First-principles data

r2SCAN run on CeB4 in P4/mbm, no spin finished: bulk modulus B_0 = 187 GPa
PBE run on HfNiAl in P-62m finished: bulk modulus B_0 = 146 GPa
r2SCAN run on tetragonal Cd4 Ga2 Pt3 in I4/mmm, no. 139 finished: bulk modulus B_0 = 103 GPa
r2SCAN run on tetragonal Ag1 Bi2 in I4/mcm, no. 140 finished: bulk modulus B_0 = 65 GPa
r2SCAN run on orthorhombic Ir2 Ni1 Si2 Y1 in Imma, no. 74 finished: bulk modulus B_0 = 200 GPa
r2SCAN run on trigonal Ca1 F6 Na1 Sc1 in P-3, no. 147 finished: bulk modulus B_0 = 97 GPa
PBE run on PrIrSi3 in I4mm finished: bulk modulus B_0 = 126 GPa
r2SCAN run on rhombohedral Be1 Mg2 Ni3 in R-3m, no. 166 finished: bulk modulus B_0 = 126 GPa
r2SCAN run on TiVN2 in I41/amd finished: bulk modulus B_0 = 278 GPa
r2SCAN run on trigonal Al1 Pr1 Si2 in P-3m1, no. 164 finished: bulk modulus B_0 = 81 GPa
r2SCAN run on TiVNi2Si2 in P21/m, no spin finished: bulk modulus B_0 = 200 GPa
r2SCAN run on ZrPbGeTe in P4/nmm finished: bulk modulus B_0 = 30 GPa
r2SCAN+rVV10 run on rhombohedral BaB2O4 (barium metaborate) in R-3c, no. 167 finished: bulk modulus B_0 = 48 GPa; vs expt.: BaB2O4 (β, R3): bulk modulus 60.6 GPa
r2SCAN run on cubic BaSnO3 in Pm-3m finished: bulk modulus B_0 = 159 GPa; vs expt.: bulk modulus 176 GPa (cubic perovskite, powder, 300 K, high-pressure synchrotron x-ray diffraction)
r2SCAN run on La3Sb in Pm-3m finished: bulk modulus B_0 = 49 GPa
r2SCAN run on Mo4CuB3 in I4/mcm, no spin finished: bulk modulus B_0 = 298 GPa